First-principles data

LDA predicts that NiPt7Ge2Si6 (Pm) has a density of states within about 0.4 eV of the Fermi level of 0.264 states/eV per atom.
GGA-PBEsol predicts that Li4Pd3AuPb4 (C222) has a density of states within about 0.4 eV of the Fermi level of 0.323 states/eV per atom.
PBE+D3(BJ) gives ReVS2Te2 (Pm) (using the MoReS2Te2 cell parameters) a density of states within about 0.4 eV of the Fermi level of 0.551 states/eV per atom.
GGA-PBEsol predicts that In9NiCoK (P-6m2) ((10-10) biaxial strain, ε = +1.2%) (remark: doubtful: the k-mesh, or the interpolation on it, may be too coarse) has a density of states within about 0.4 eV of the Fermi level of 0.335 states/eV per atom.
LDA predicts that Al2Ni9Pd (P4/mmm) ((001) biaxial strain, ε = -2%) has a density of states within about 0.4 eV of the Fermi level of 1.177 states/eV per atom, a spin polarisation near the Fermi level of -26.19 % and a largest spin moment on one atom of 0.392 μB.
GGA-PBE predicts that NbHfN2 (P-6m2) has a density of states within about 0.4 eV of the Fermi level of 0.365 states/eV per atom.
LDA gives Ta2Mo2S7Se (P3m1) (remark: doubtful) a density of states within about 0.4 eV of the Fermi level of 0.331 states/eV per atom.
r²SCAN predicts that IrAgCuAl9 (P4mm) has a density of states within about 0.4 eV of the Fermi level of 0.324 states/eV per atom.
r²SCAN predicts that T2-W5B2Si has a density of states within about 0.4 eV of the Fermi level of 0.496 states/eV per atom.
GGA-PBE predicts that NbTa2CN2 (Imm2) (biaxially strained by +2% in the (001) plane, cell otherwise fixed) has a density of states within about 0.4 eV of the Fermi level of 0.246 states/eV per atom, an energy relative to the unstrained cell of 19.20 meV/atom and a mean in-plane stress, positive in tension of 12.63 GPa.
AM05 gives CoGe2 (Cmce) a density of states within about 0.4 eV of the Fermi level of 0.408 states/eV per atom.
GGA-PBEsol predicts that Nb7TaC4N4 (C2) ((001) biaxial strain, ε = +2.4%) has a density of states within about 0.4 eV of the Fermi level of 0.539 states/eV per atom, an energy relative to the unstrained cell of 20.41 meV/atom and a mean in-plane stress, positive in tension of 12.09 GPa.
GGA-PBEsol predicts that V7Ta3Si6 (P-62m) has a density of states within about 0.4 eV of the Fermi level of 0.761 states/eV per atom.
GFN1-xTB (tight binding) gives B2NP (P3m1) a density of states within about 0.4 eV of the Fermi level of 0.201 states/eV per atom.
GFN1-xTB (tight binding) gives Mo2Nb2S7Se (P3m1) a density of states within about 0.4 eV of the Fermi level of 0.509 states/eV per atom.
GGA-PBEsol predicts that ZrGe2SiSe8 (C2/m) has a density of states within about 0.4 eV of the Fermi level of 0.344 states/eV per atom.
rev-vdW-DF2 predicts that Pd2PBr (P-6m2) (remark: doubtful) has a density of states within about 0.4 eV of the Fermi level of 0.686 states/eV per atom.
LDA gives TaZr2HfO8 (P-4m2) ((100) biaxial strain, ε = -1%) (remark: doubtful) a density of states within about 0.4 eV of the Fermi level of 0.299 states/eV per atom.
revTPSS gives WZr3Ge3Si5 (P2) (strained +6.75% in shear between [010] and [100]) a density of states within about 0.4 eV of the Fermi level of 0.287 states/eV per atom.
LDA gives LuMn4Al8 (I4/mmm) (at 4 GPa) a density of states within about 0.4 eV of the Fermi level of 0.640 states/eV per atom.
GGA-PBEsol predicts that TiHfN2 (C2) (biaxially strained by +2.4% in the (001) plane, cell otherwise fixed) has a density of states within about 0.4 eV of the Fermi level of 0.407 states/eV per atom and a mean in-plane stress, positive in tension of 14.04 GPa.
SCAN predicts that LuPd4P2 (P42/mnm) has a density of states within about 0.4 eV of the Fermi level of 0.449 states/eV per atom.
revPBE predicts that TiW2HfO8 (Cmm2) has a density of states within about 0.4 eV of the Fermi level of 0.456 states/eV per atom.
rev-vdW-DF2 gives Mo2WNbS8 (Pmm2) (+2.4% strain applied along the [100] axis) a density of states within about 0.4 eV of the Fermi level of 0.299 states/eV per atom, an energy relative to the unstrained cell of 5.896 meV/atom and a uniaxial stress, positive in tension of 4.423 GPa.
GGA-PBE gives VTaTi2S8 (Cmm2) ((100) biaxial strain, ε = +1%) a density of states within about 0.4 eV of the Fermi level of 0.445 states/eV per atom, a spin polarisation near the Fermi level of 44.47 % and a largest spin moment on one atom of 1.482 μB.
GGA-PBEsol gives monoclinic Nb6C5 (C2/m) (-1.2% strain applied along the [100] axis) a density of states within about 0.4 eV of the Fermi level of 0.349 states/eV per atom.
PBE+D3(BJ) gives Bi2Y2AsCl (P3m1) (using the Y2Bi2PCl cell parameters) a density of states within about 0.4 eV of the Fermi level of 0.663 states/eV per atom.
GGA-PBEsol predicts that Nb2C (Fd-3m) has a density of states within about 0.4 eV of the Fermi level of 0.721 states/eV per atom.
GGA-PBE predicts that hexagonal Laves phase Fe2Ti (remark: doubtful) has a density of states within about 0.4 eV of the Fermi level of 1.089 states/eV per atom, a spin polarisation near the Fermi level of -7.64 % and a largest spin moment on one atom of 1.660 μB. Experiment gives it an ordered moment of 1.4 μB (for Fe, the largest, on the 6h site, at 4 K).
GGA-PBE gives Co7Hf4Ge6 (Im-3m) a density of states within about 0.4 eV of the Fermi level of 0.489 states/eV per atom.
GGA-PBE predicts that MoW3Si8 (Cmmm) ((100) biaxial strain, ε = +1%) (remark: doubtful: the average over energy may be far from the value at the Fermi level itself, and can even change the other way) has a density of states within about 0.4 eV of the Fermi level of 0.142 states/eV per atom.
GGA-PBE gives TiMn2 (P63/mmc) (-1% biaxial strain in the (0001) plane) a density of states within about 0.4 eV of the Fermi level of 1.307 states/eV per atom, an energy relative to the unstrained cell of 2.801 meV/atom and a mean in-plane stress, positive in tension of -3.588 GPa.